formula, space group, system, method, remark, result, measured
B1 InN, -, "(001)-oriented surface, 7.0 Å thick", DFT-PBEsol, -, surface energy per unit area 0.93 J/m^2, -
LiCaP, "P-62m, No. 189", "(10-10)-oriented surface, 12.0 Å thick", DFT (LDA), -, conduction band minimum below the vacuum level 2.17 eV, -
Zr2VW3Si3, "Amm2, No. 38", -, DFT-PBE, -, electronic DOS in a window of about ±0.4 eV centered on the Fermi energy 0.695 states/eV per atom, -
TaNbN, "P3m1, No. 156", -, DFT-PBEsol, -, unit-cell parameter a 3.100 angstrom; unit-cell edge length c 4.799 angstrom; crystal density 11.96 g/cm^3; ⟨dNN⟩ 2.152 angstrom; shortest nearest-neighbor distance 2.149 angstrom, -
HfZr3TiN5, "R3m, No. 160", -, DFT-r2SCAN, -, unit-cell parameter a 3.193 angstrom; unit-cell edge length c 38.98 angstrom, -
YSc2N3, "Pmmm, No. 47", -, PET-OMat-S (machine-learned potential), -, arithmetic mean of the Voigt and Reuss shear moduli 134.1 GPa; Young's modulus E in the Hill approximation 320.6 GPa, -
NbWS2Te2, P3m1, "Ta substituting for Nb, 25% Ta", PBE+D3(BJ), "doubtful: the cells may differ in a second way, such as a distortion that only some of them made, so their differences needn't come from the stated change", electronic DOS in a window of about ±0.4 eV centered on the Fermi energy 0.427 states/eV per atom, -
delafossite PtCoO2, -, "(11-20)-oriented surface, 7.0 Å thick", DFT (LDA), -, net magnetic moment μ 0.17 μ_B/atom, -
In5AlN4P2, Cm, -, DFT-PBE, -, E_form -0.06 eV/atom, -
alpha-Sr2VO4, -, "(001)-oriented surface, 12.6 Å thick", DFT-r2SCAN, -, vacuum work function 2.02 eV, -
MnCdV2O7, C2, -, DFT-r2SCAN, -, largest atomic spin magnetic moment 4.045 Bohr magnetons; mixing energy relative to Mn2V2O7 and Cd2V2O7 in the C2/m structure 1.793 meV per atom, -
Bi4I3Br, "Cm, No. 8", "substitutional Te on the Bi site (Te_{Bi}) (site 3 of 4), substitution level 1/12", SevenNet-0 (machine-learned potential), doubtful: it includes the strain energy of another functional's geometry, ΔE_sub 0.82 eV, -
w-BN, "P63mc, No. 186", "(10-10)-oriented surface, 6.6 Å thick", DFT-PBE, doubtful: it includes the strain energy of another functional's geometry, surface energy per unit area -0.58 J/m^2, -
CuCo2S4, "Fd-3m, No. 227", -, DFT-PBE, -, E_form -0.42 eV/atom, -
Nb3CN2, "P-6m2, No. 187", "neutral C-on-N antisite defect (C_{N}), 24-site supercell", DFT-PBEsol, -, electronic DOS in a window of about ±0.4 eV centered on the Fermi energy 0.439 states/eV per atom, -
SnGeBi4Te8, "Cm, No. 8", -, PBE+D3(BJ), -, E_form -0.21 eV/atom, -
theta-Al2O3, -, "(100)-oriented surface, 11.6 Å thick", revPBE, -, computed smallest direct gap 4.491 eV, bulk Al2O3 (R-3c): band gap = 8.8 eV
Sr2MgB2O6, "C2/m, No. 12", "(100)-oriented surface, 8.0 Å thick", HSE06@PBE, -, conduction band minimum below the vacuum level 0.97 eV, -
Li7ZnSi4, "Cm, No. 8", middle one of the dopant pairs, SevenNet-l3i5 (machine-learned potential), -, pair interaction energy E_int (negative values indicate attraction) -0.051 eV, -
Ti2AlC MAX phase, P63/mmc, "Zr substituting for Ti, 1 in 16", PET-OMat-S (machine-learned potential), -, ΔE_sub 0.38 eV, -
PbSnSTe, "R3m, No. 160", "substitutional Bi on the Te site (Bi_{Te}), substitution level 1/7", DFT-PBE, doubtful, ΔE_sub 1.48 eV, -
LaCuSbO, P4/nmm, "(101) surface, 7.6 Å film", DFT-PBE, -, surface energy per unit area 0.63 J/m^2, -
wulfenite (PbMoO4), I41/a, "(001) surface, 6.0 Å film", DFT-r2SCAN, -, VBM depth below vacuum 7.39 eV, -
Sc2TiSiO7, "Cm, No. 8", -, DFT-r2SCAN, -, computed VBM–CBM gap 4.58 eV, -